{"formula": "Al2Ga", "sg": "C2/c, no. 15", "case": "at 16 GPa", "xc": "r²SCAN+D3(BJ)", "density of states within about 0.2 eV of the Fermi energy [states/eV per atom]": 0.324}
{"formula": "BiSbSe3", "case": "sheet", "xc": "PBEsol", "VBM depth below vacuum [eV]": 5.5}
{"formula": "BaSe2", "sg": "I4/mmm, no. 139", "xc": "PBEsol", "remark": "doubtful: it relaxed to a cell whose proportions differ from the given one's by over 8%", "hole eff. mass (directional harmonic avg.) [m_e]": 0.721}
{"formula": "AgCu3Ni2Sn2", "sg": "Amm2", "case": "at 8 GPa", "xc": "PBE", "lattice parameter a [angstrom]": 4.324, "unit-cell parameter b [angstrom]": 5.580, "c [angstrom]": 9.265, "theoretical density [g/cc]": 9.706, "average nearest-neighbor distance ⟨dNN⟩ [angstrom]": 2.600, "shortest Cu–neighbor distance in the first coordination shell [angstrom]": 2.545}
{"formula": "M'-type TaLuO4", "xc": "r2SCAN", "average volume per atom [Å^3/atom]": 12, "expt.": "volume = 11.92 Å³/atom (diffraction)"}
{"formula": "VKO2", "sg": "P4/mmm, no. 123", "xc": "PBE", "formation energy [eV per atom]": -1.1}
{"formula": "GeSb2Te4", "case": "atomically thin sheet", "xc": "PW91", "E_vac − E_CBM [eV]": 4.1}
{"formula": "Ag", "sg": "Fm-3m", "xc": "LDA", "c44 [GPa]": 58.22, "expt.": "C44 = 43.7 GPa (single crystal)"}
{"formula": "TiSi2O6", "sg": "C2, no. 5", "xc": "PET-MAD-S 1.6 (machine-learned potential)", "average volume per atom [Å^3/atom]": 14}
{"formula": "AlIn2As3", "sg": "Cm, no. 8", "case": "Imm2 ordering", "xc": "PBE", "lattice parameter a [angstrom]": 7.385, "unit-cell parameter b [angstrom]": 12.78, "c [angstrom]": 4.259, "theoretical density [g/cc]": 4.869, "average nearest-neighbor distance ⟨dNN⟩ [angstrom]": 2.546}
{"formula": "Sn2CdZnO4", "sg": "P4/mmm", "xc": "SevenNet-l3i5 (machine-learned potential)", "c44 [GPa]": 25.82, "VRH Poisson's ratio": 0.396, "longitudinal sound velocity vl (polycrystalline) [km/s]": 4.927, "polycrystalline shear wave velocity [km/s]": 2.044, "θD^el [K]": 283.2}
{"formula": "ordered WGe0.6Si1.4", "sg": "Fmm2, no. 42", "case": "biaxially strained by +2.25% in the (001) plane", "xc": "PBE", "average volume per atom [Å^3/atom]": 15}
{"formula": "Fe4Zr2Ti2Ge7", "sg": "Fmm2", "xc": "PBE", "formation energy [eV per atom]": -0.5}
{"formula": "Cr", "sg": "Im-3m, no. 229", "xc": "LDA", "K0 [GPa]": 305, "expt.": "bulk modulus = 160.1 GPa (293 K)"}
{"formula": "AlGaSc2O6", "sg": "R3, no. 146", "xc": "PBE", "theoretical density [g/cc]": 4.462, "average nearest-neighbor distance ⟨dNN⟩ [angstrom]": 1.952, "lattice parameter a [angstrom]": 5.163, "c [angstrom]": 13.67, "average Ga-site bond length (6 nearest neighbors) [angstrom]": 2.043}
{"formula": "rock-salt InN", "case": "constrained to the HfN lattice", "xc": "PBE", "arithmetic mean of the Voigt and Reuss shear moduli [GPa]": 132.9, "Young's modulus (Voigt–Reuss–Hill average) [GPa]": 341.4, "c11 [GPa]": 442.5, "c12 [GPa]": 175.7, "c44 [GPa]": 132.5}
{"formula": "ZnGeNAs", "sg": "P3m1, no. 156", "case": "at 2.5 GPa", "xc": "PBE", "relative volume change [%]": -2.978}
{"formula": "CdHgBr4", "case": "sheet", "xc": "LDA", "VBM depth below vacuum [eV]": 7.1}
{"formula": "K2Ca2AsBi", "sg": "P4mm, no. 99", "xc": "LDA", "remark": "without LO-TO splitting", "highest optical phonon frequency at Γ [cm-1]": 219}
{"formula": "Sc2InF9", "sg": "Cmmm, no. 65", "xc": "PET-MAD-S 1.6 (machine-learned potential)", "arithmetic mean of the Voigt and Reuss shear moduli [GPa]": 40.04, "Young's modulus (Voigt–Reuss–Hill average) [GPa]": 105.5, "VRH Poisson's ratio": 0.317, "longitudinal sound velocity vl (polycrystalline) [km/s]": 6.957, "polycrystalline shear wave velocity [km/s]": 3.600, "θD^el [K]": 468.2}
{"formula": "HgCdPCl", "sg": "Pmm2, no. 25", "case": "+2.4% biaxial strain in (010), no Poisson relaxation", "xc": "PBE+D3(BJ)", "lowest optical-branch frequency at the BZ center (negative for an imaginary mode) [cm-1]": 52.98}
{"formula": "Ni2RuTiSi8", "sg": "P2/m, no. 10", "case": "at 4 GPa", "xc": "PBEsol", "average volume per atom [Å^3/atom]": 14}
{"formula": "AlY2Si2", "sg": "Immm, no. 71", "case": "+4.5% [010] uniaxial strain, lateral dimensions fixed", "xc": "r2SCAN", "average nearest-neighbor distance ⟨dNN⟩ [angstrom]": 2.735, "shortest Al–neighbor distance in the first coordination shell [angstrom]": 2.681, "maximum first-shell bond length around aluminum [angstrom]": 2.681}
{"formula": "rutile GeO2", "sg": "P42/mnm", "xc": "HSE06", "calculated bandgap [eV]": 3.5, "expt.": "band gap = 4.68 eV (rutile)"}